How well do first-principles methods describe SrRu2P2 (I4/mmm)?

Lattice constant c
- calculated, DFT-r2SCAN: 11.34 Å
- calculated, DFT-PBEsol: 10.95 Å
- lab: 11.135 Å (diffraction)

Lattice constant a
- calculated, DFT-r2SCAN: 4.03 Å
- calculated, DFT-PBEsol: 4.019 Å
- lab: 4.033 Å (diffraction)